DFT results

rhombohedral ZnMgO₂ (R3m, rhombohedral) by PBEsol+D3(BJ) → mean electron effective mass 0.24 m_e
cubic LaAlO3 (Pm-3m), -3% uniaxial strain along [110] by GW (G₀W₀@PBE) → calculated smallest direct gap 4.612 eV; vs experiment: unstrained LaAlO3 (R-3c): band gap 5.6 eV (single crystal, optical measurement)
monoclinic ZnBeSTe (Cm, monoclinic), +1.6% biaxial strain in the (001) plane by DFT (PBEsol) → mean electron effective mass 0.45 m_e
cubic Al₄PN₃ (P4̄3m, cubic) by DFT (PBEsol) → bulk modulus 156 GPa
In2WO6 (P42/mnm), -1% biaxial strain in the (001) plane by PET-MAD-S 1.6 (machine-learned potential) → energy relative to the unstrained cell 2.405 meV/atom, mean in-plane stress, positive in tension -3.189 GPa
CdIn2HfO6 (P-6m2) by MACE-MPA-0 (machine-learned potential) → formation energy -1.95 eV/atom
rhombohedral PbSiGeC (R3m, rhombohedral) by WC → formation energy 0.61 eV/atom
tetragonal SnCoLa₂O₆ (P4/mmm, tetragonal) by DFT (PBEsol) → density 7.449 g/cm³, mean distance to the nearest neighbour 2.081 Å, lattice constant a 3.936 Å, lattice constant c 7.936 Å, mean distance from the Sn site to its 6 nearest neighbours 1.994 Å
hexagonal ReTi₂WS₈ (P6̄m2, hexagonal) by PBE+D3(BJ) → volume 17.7 Å³/atom
AuC₁₂, ultrathin sheet by DFT (PBEsol) (remark: doubtful) → work function 4.58 eV
monoclinic Si₂GeO₆ (C2, monoclinic), +1% uniaxial strain along [010] by DFT (PBE) → lattice constant a 8.770 Å, lattice constant b 5.044 Å, lattice constant c 5.554 Å, density 3.039 g/cm³, mean distance to the nearest neighbour 1.642 Å, shortest distance from Ge to its first shell of neighbours 1.744 Å
tetragonal MoGeSi (I4mm, tetragonal), -3% biaxial strain in the (001) plane by DFT (LDA) → volume 13.2 Å³/atom
tetragonal VCuOTe (P4/nmm, tetragonal) by PBE+U → net magnetic moment 0.53 μB/atom
orthorhombic NiPtFe₂ (Cmmm, orthorhombic) by DFT (PBE) → net magnetic moment 1.59 μB/atom
monoclinic YLa₃O₆ (Pm, monoclinic) by DFT (PBEsol) (remark: doubtful) → hole mass (harmonic mean over directions) 2.087 m_e
Al3PAsSb (P3m1) by DFT (PBE) → volume 24.7 Å³/atom
Nd2Co3B2C4 (Cmmm) by DFT (PBE) → formation energy -0.08 eV/atom
TiZr2Ta5Si4 (Cmm2), -1% uniaxial strain along [010] by DFT (LDA) → density of states within about 0.4 eV of the Fermi level 0.578 states/eV per atom, energy relative to the unstrained cell 1.371 meV/atom, uniaxial stress, positive in tension -3.075 GPa
rhombohedral Mg₃Cd₂S₄Te (R3m, rhombohedral) by PET-OMat-S (machine-learned potential) → lowest optical phonon at the zone centre (negative if imaginary) 28.89 cm⁻¹
tetragonal NbZrSr₂O₆ (P4/mmm, tetragonal) by DFT (PBE) → volume 14.0 Å³/atom
orthorhombic potassium metaniobate, +4.5% shear strain between [001] and [010] by DFT (PBE) → mean electronic relative permittivity 5.197; vs experiment: unstrained KNbO3 (Amm2): electronic permittivity 4.69
tetragonal TaSi₄Ge₅ (I4̄m2, tetragonal) by r2SCAN+rVV10 (remark: doubtful: it includes the strain energy of another functional's geometry) → formation energy 0.30 eV/atom
hexagonal WO3 (P6/mmm) by DFT (r2SCAN) → elastic constant C44 64.22 GPa, Poisson's ratio (Hill average) 0.241, longitudinal speed of sound in a polycrystal 7.453 km/s, transverse speed of sound in a polycrystal 4.354 km/s, elastic Debye temperature 583.4 K; vs experiment: WO3 (phase not stated): Debye temperature 380 K (1 to 55 K, calorimetric, heat capacity)
BaCoSnTe4 (I-4) by DFT (PBE) (remark: doubtful) → density of states within about 0.2 eV of the Fermi level 0.102 states/eV per atom, spin polarisation near the Fermi level -50.18 %